Calculated properties

MnNa2Ge2Se6 in I4/mcm (cell and ions relaxed in r2SCAN+rVV10) was studied in HSE06, where its calculated band gap equals 2.34 eV. As measured, it has an optical gap of 1.93 eV (an indirect gap, at an unstated temperature, by UV-vis-NIR spectroscopy).